[DFT-PBE] marcasite-type FeSe₂ in #58: unit-cell parameter a = 4.803 angstrom, b = 5.778 angstrom, length of lattice vector c = 3.599 angstrom [experimental value: a = 4.783, b = 5.777, c = 3.579 Å (50 K, diffraction, on the paper's own axes)]
[SCAN] cubic MnKF₃: formation enthalpy = -2.98 eV atom⁻¹